First-principles data

Compound, Symmetry, Theory, Result, measured
neodymia, P-3m1, r²SCAN+rVV10, bulk modulus 139 GPa, bulk modulus = 142 GPa (XRD under pressure)
Ti5Si, R32, r2SCAN meta-GGA, formation energy -0.30 eV/atom, -
SiAsS, P-1, r²SCAN+D4, magnetic moment 0.00 μB/atom, -
LaTeI, Pnma, r2SCAN meta-GGA, volume 39.5 Å³/atom, -